DFT results

Formula & Symmetry & System & experimental value & Theory & Remark & Result \\
\hline
Ca$_3$MgF$_8$ & Cmmm & - & - & PET-MAD-S 1.6 (machine-learned potential) & - & mean atomic volume 13 Å³ per atom \\
Ta$_2$NbP$_3$ & P$\bar{6}$ & - & - & PET-OMat-S (machine-learned potential) & - & K$_0$ 155 GPa \\
ScInGa$_2$Se$_6$ & P$\bar{3}$m1 & - & - & r²SCAN & doubtful & near-Fermi-level density of states (DOS, window half-width ≈ 0.2 eV) 0.305 states/eV per atom \\
Sc$_2$InAlN$_4$ & P2/m & +2.25% strain along the [001] axis, no transverse cell relaxation & - & GGA-PBE & - & electron band mass 0.53 mₑ \\
TaV$_3$C$_4$ & P$\bar{6}$m2 & constrained to the TaNb$_3$C$_4$ lattice & - & revPBE & - & near-Fermi-level density of states (DOS, window half-width ≈ 0.2 eV) 0.749 states/eV per atom \\
W$_2$S$_3$Se & Cm & - & - & PBE+D3(BJ) & - & formation enthalpy -0.9 eV per atom \\
vacancy-ordered double perovskite rubidium hexaiodopalladate & - & +3% uniaxial strain along [111] & unstrained Rb2PdI6 (Fm-3m): volume = 38.87 Å³/atom (diffraction) & GGA-PBEsol & - & mean atomic volume 38 Å³ per atom \\
Fe$_2$OS & P3m1 & - & - & GGA-PBEsol & not the ground state; doubtful & formation enthalpy -0.7 eV per atom \\